Simulation summary

HfTiTe (P4/nmm); r2SCAN+D4 (remark: the magnetic order is undecided); max. atomic moment 0.34 Bohr magnetons; magnetization 0.00 T; Fermi-level spin polarization magnitude 0.00 %; magnetic energy difference ΔE = E_other − E_FM (lowest-energy other order) -1.5 meV per magnetic atom
2H-MoS2; Meep, on r2SCAN+rVV10 with the gap of HSE06; WGP ER (λ = 365 nm) 52.4 dB; WGP transmission T (λ = 365 nm) 59 %
TiNbO4 (I-4m2); r²SCAN; decomposition energy (negative if stable) 45 meV per atom; density of states at the Fermi level 0.44 per eV per atom
Ta2V4O9 (P-3c1), temperature: 300; HSE06; relative weight of the four-phonon channel in the scattering of phonons that carry heat, from HSE06-based Boltzmann transport at 300 K 4.0 %; MFP below which phonons contribute 50% of κ_lat at 300 K (HSE06, BTE) 127.5 nm
ScTe (R-3m); r2SCAN+rVV10; volume 25.2 Å³ per atom; vs expt.: ScTe (P63/mmc): volume = 24.71 Å³/atom (293 K, diffraction)
SrAlSi5 (Pnma); r²SCAN; current spin polarization P (majority minus minority) 0.00 %; lowest Drude plasma frequency in any crystal direction 0.72 eV; highest Drude plasma frequency along any direction 6.09 eV; electron mean free path–resistivity product λρ_0 37.8 10⁻¹⁶ Ω m²; (ρλ)_min (best transport axis) 13.9 10⁻¹⁶ Ω m²; resistivity–mean free path product along the least favorable axis 368.1 10⁻¹⁶ Ω m²
SrSi2 (P63/mmc), spin-orbit: if heavy; linear response in r2SCAN; EPC constant λ 0.42
(111) CaNi3B surface (Pm-3m); r²SCAN; surface formation energy 1.34 J/m2
Zr4N3 (P63/mmc); PBEsol; density 7.08 g/cc; decomposition energy (negative if stable) 111 meV per atom; density of states at the Fermi level 0.51 per eV per atom
SrCa2LaIr (P4/mmm); r²SCAN; volume 38.9 Å³ per atom
ThCuPSe (P3m1); r²SCAN; E_form -1.22 eV/atom
Zn4Te3S (Pmn21), (100) surface; r²SCAN; surface formation energy 0.29 J/m2
PbTi2SnW2O12 (Pc); G0W0 with spin-orbit coupling; calculated energy gap 3.11 eV
Mn4Al3Si5 (P2), double counting: fixed, bands: r2scan, kelvin: 600; r2SCAN+DMFT at 600 K with a fixed double counting; resistivity change with the assumed scattering rate scaled by 0.1 54 %
NaPd3Tl5 (P6/mmm); r²SCAN; ω_max(Γ) without LO-TO splitting 197 cm-1; frequency of the lowest-lying optical mode 28 cm-1; vibrational frequency of sodium moving in phase with its own copies 80 cm-1
Pb4Sn2Ta2O13 (C2221); HSE06; calculated direct band gap 2.70 eV